## Zr4Al (space group I4/m)
r2SCAN-L results
V/N: 21.6 Å³ per atom

## ordered W0.4Mo0.6 (space group Fmmm)
PET-OMat-S (machine-learned potential) results
V/N: 15.9 Å³ per atom

## NaLiBe2P2 (space group P-3m1)
r2SCAN results
V/N: 15.5 Å³ per atom

## TiSi2-type RuAl2, -1% biaxial strain parallel to (001)
r2SCAN results
V/N: 13.5 Å³ per atom

## ordered Ba0.5Sr0.5Te (space group P4/mmm)
PBEsol results
V/N: 39.2 Å³ per atom

## rock-salt NbC (space group Fm-3m), +0.75% uniaxial strain along [111]
LDA results
V/N: 11.1 Å³ per atom
observed: unstrained NbC (Fm-3m): volume 11.16 Å³/atom (diffraction)

## Cu2SnSiS4 (space group I-42m)
HSE06 results
V/N: 20.2 Å³ per atom

## TiGeO4 (space group I-4m2), +2% biaxial strain parallel to (001)
LDA results
V/N: 11.1 Å³ per atom

## Ti4PtZn (space group Cmmm)
r2SCAN results
V/N: 15.9 Å³ per atom

## cadmium diarsenide (CdAs2) (space group I4122), P = 3 GPa
PBEsol results
V/N: 23.2 Å³ per atom

## Cd4PbTe5 (space group R3m)
r2SCANh+SOC results
V/N: 37.3 Å³ per atom

## Si3C (space group P-3m1), +1% uniaxial strain along [11-20]
PBEsol results
V/N: 14.6 Å³ per atom

## ordered In0.4Al0.6P (space group R-3m)
r2SCAN results
V/N: 17.9 Å³ per atom

## Ca2PdNiZn (space group Imm2), at 20 GPa
HSE12 results
V/N: 16.7 Å³ per atom

## Al2NP (space group Cm), [100] axis strained uniaxially by -1%
TM results
V/N: 14.5 Å³ per atom

## PtS2O8 (space group C2/m)
r2SCAN+D3(BJ) results
remark: doubtful: it relaxed to a cell whose proportions differ from the given one's by over 8%
V/N: 13.1 Å³ per atom

## Hf2N2Se (space group P-3m1)
PBEsol results
V/N: 14.6 Å³ per atom

## Ba2MoZnN (space group P4/mmm)
HISS results
remark: doubtful
V/N: 27.5 Å³ per atom

## MgLaNi2Bi2 (space group P-3m1)
HSE06 results
V/N: 21.3 Å³ per atom

## KScZr2O6 (space group Imm2)
HSE06 results
V/N: 12.9 Å³ per atom

## Sr2Ag (space group Pnnm)
AM05 results
V/N: 40.8 Å³ per atom

## zinc-blende ZnS
AM05 results
V/N: 19.7 Å³ per atom
observed: volume 19.78 Å³/atom (diffraction)

## Cd3GeN (space group Pm-3m)
r2SCAN results
V/N: 19.1 Å³ per atom

## Sc2CdSe4 (space group Fd-3m)
PBEsol results
V/N: 24.9 Å³ per atom

## ordered Ca0.8Ba0.2Te (space group I4/mmm)
r2SCAN+rVV10 results
V/N: 34.5 Å³ per atom

## Ta2W2Ti (space group P-1)
PBEsol results
V/N: 16.5 Å³ per atom

## RbCdBiI6 (space group P312), at 1.5 GPa
HSE06 results
V/N: 43.1 Å³ per atom

## Li3Au3H4F2 (space group Cm)
HSE06 results
V/N: 11.8 Å³ per atom

## Hf3ZrO8 (space group I-42m)
PBEsol results
V/N: 10.9 Å³ per atom

## C54 titanium disilicide
LDA results
V/N: 13.5 Å³ per atom
observed: volume 14.14 Å³/atom (diffraction)

## yttrium scandate (YScO3) (space group R3c)
PBEsol results
V/N: 12.6 Å³ per atom

## HfTeH2 (space group R3m)
LDA results
V/N: 13.0 Å³ per atom